Simulation summary

Q: What does revTPSS give for marcasite-type osmium diphosphide (Pnnm)?
A: The lattice constant a is 5.100 Å, the lattice constant b is 5.899 Å and the lattice constant c is 2.901 Å.
As measured, it has a = 5.101, b = 5.902, c = 2.918 Å (on the paper's own axes).

Task: estimate the HSEsol result for witherite (barium carbonate) (Pnma).
Answer: lattice constant a 6.357 Å, lattice constant b 5.268 Å and lattice constant c 8.847 Å
In the lab, it shows a = 6.434, b = 5.316, c = 8.906 Å (diffraction, on the paper's own axes).

Q: What does RPBE give for copper metaborate CuB2O4?
A: The volume is 9 Å³ per atom.
In experiments on CuB2O4 (I-42d), the volume is 8.90 Å³/atom (diffraction).

Q: What does BLYP give for uranium(III) nitride (UN) (Fm-3m)?
A: The net magnetic moment is 0.7 μB per atom.

Task: estimate the DFT (r2SCAN) result for Rh2VSn (I4/mmm).
Answer: spin moment of V 1.81 μB

Task: estimate the PET-OMat (a learned potential that was trained on PBE), at its own relaxed structure and not DFT's result for Rh3Th7 (P63mc).
Answer: volume 27 Å³ per atom
Experiment gives Rh3Th7 (P63mc) a volume of 27.40 Å³/atom (diffraction).

Q: What does HSE06+D3 give for rock-salt RbI (Fm-3m)?
A: The lattice constant a is 7.211 Å.
When RbI (Fm-3m) is measured, a = 7.31 Å (rock salt, X-ray diffraction).

Q: What does B3LYP give for rocksalt strontium monoxide (Fm-3m)?
A: The computed band gap is 5.2 eV.
Experimentally, SrO (Fm-3m) has a band gap of 5.8 eV.

Q: What does r2SCAN0 give for wolframite-type ferrous tungstate?
A: The computed band gap is 3.3 eV.

Task: estimate the HSEsol result for antifluorite Rb2S (Fm-3m).
Answer: volume 38 Å³ per atom
When it is measured, the volume is 37.31 Å³/atom (diffraction).

Q: What does RPBE give for ZnY2BaO5 (Pnma)?
A: The electronic permittivity is 4.49.

Q: What does DFT-PBE give for Be3Al2Si6O18 (P6/mcc)?
A: The bulk modulus is 169 GPa.
When it is measured, the bulk modulus is 180 GPa (beryl, hexagonal, single crystal, single-crystal elasticity measurement).

Task: estimate the DFT (r2SCAN) result for B3 magnesium monosulfide.
Answer: cohesive energy 3.98 eV per atom
In the lab, MgS (Fm-3m) shows a cohesive energy of 4 eV per atom (from formation heats).

Q: What does r2SCAN+rVV10 give for uvarovite garnet Cr2Ca3Si3O12?
A: The spin moment of Cr is 2.43 μB.

Task: estimate the PBE+D3 result for sperrylite (platinum diarsenide).
Answer: elastic constant C33 319 GPa, elastic constant C44 72.4 GPa and elastic constant C66 72.4 GPa

Q: What does r2SCANh give for L12 FeNi3 (Pm-3m)?
A: The lattice constant a is 3.527 Å.
Measurements on FeNi3 (Pm-3m) find a = 3.54 Å (L1_2).

Q: What does r2SCANh give for zincblende gallium monophosphide?
A: The computed least direct gap is 2.92 eV.
In experiments on it, the smallest direct gap is 2.9 eV (sphalerite).

Q: What does optB86b-vdW give for monoclinic tungsten(IV) oxide?
A: The spin moment of W is 0.00 μB.

Q: What does hybrid DFT (HSE06) give for BiMn2O5 (Pbam)?
A: The spin moment of Mn is 3.28 μB.

Q: What does MS2 give for AgAlTe2 (I-42d)?
A: The formation energy is -0.4 eV per atom.

Q: What does revPBE+D3 give for monoclinic Ni3Ta?
A: The spin moment of Ni is 0.00 μB.

Q: What does PBEsol, harmonic, on the crystal relaxed again in that give for disodium trititanate (Na2Ti3O7) (P21/m)?
A: The highest phonon at Γ with LO-TO splitting is 934 cm⁻¹.

Task: estimate the HSE06+D3 result for C15 ZrCo2 (Fd-3m).
Answer: volume 14 Å³ per atom
In experiments on it, the volume is 13.89 Å³/atom (diffraction).

Q: What does rVV10 give for Co3Nb (P63mc)?
A: The lattice constant a is 4.733 Å and the lattice constant c is 15.524 Å.

Task: estimate the r2SCAN+D3 result for CeSi (Pnma).
Answer: spin moment of Ce 1.06 μB

Q: What does r2SCAN+rVV10 give for barium copper sulfide fluoride (BaCuSF) (P4/nmm)?
A: The formation energy is -2.3 eV per atom.

Task: estimate the B3LYP result for beta-PbO2 (P42/mnm).
Answer: volume 14 Å³ per atom
When it is measured, the volume is 13.88 Å³/atom (diffraction).

Q: What does optB88-vdW give for zincblende aluminum monophosphide?
A: The lattice constant a is 5.501 Å.
Measurements on AlP (F-43m) find a = 5.46 Å (cubic).

Q: What does BLYP give for L21 GaTiNi2?
A: The spin moment of Ni is 0.00 μB and the spin moment of Ti is 0.00 μB.

Q: What does hybrid DFT (HSE06) give for caesium silver antimony chloride double perovskite (at the r2SCAN+rVV10 geometry)?
A: The computed band gap is 2.1 eV.

Task: estimate the BLYP result for Ag (Fm-3m).
Answer: longitudinal speed of sound 3.15 km/s, transverse speed of sound 1.36 km/s and Debye temperature 169 K
As measured, Ag (Fm-3m) has a longitudinal speed of sound of 3.65 km/s (isotropic), a transverse speed of sound of 1690 m/s (fcc) and a Debye temperature of 220 K (approximate value).

Q: What does revPBE give for marcasite-type iron diselenide?
A: The bulk modulus is 112 GPa.
When it is measured, the bulk modulus is 114.1 GPa (marcasite type (ferroselite), single crystal, 298 K, third-order Birch-Murnaghan fit, pressure derivative fixed at 4.6, X-ray diffraction under pressure).